Simulation summary

Within SCAN, NbScO4 (No. 115) is found to have a theoretical smallest direct gap of 2.592 eV. As measured, NbScO4 (monoclinic wolframite-type, P2/c) has a band gap of 4.8 eV (powder, UV-vis diffuse reflectance). Within LDA, WCaBa2O6 (No. 87) is found to have a theoretical smallest direct gap of 2.933 eV. Experimentally, WCaBa2O6 (I4/m) has a band gap of 3.6 eV (powder, diffuse reflectance). Within HSE06@PBE, Mo2W2SSe7 (No. 8) is found to have a theoretical smallest direct gap of 1.678 eV. In4CdAs4S (No. 160) was studied in r2SCAN (remark: doubtful: the gap is so narrow that the bands may be crossed or inverted), where its theoretical smallest direct gap equals 0.139 eV.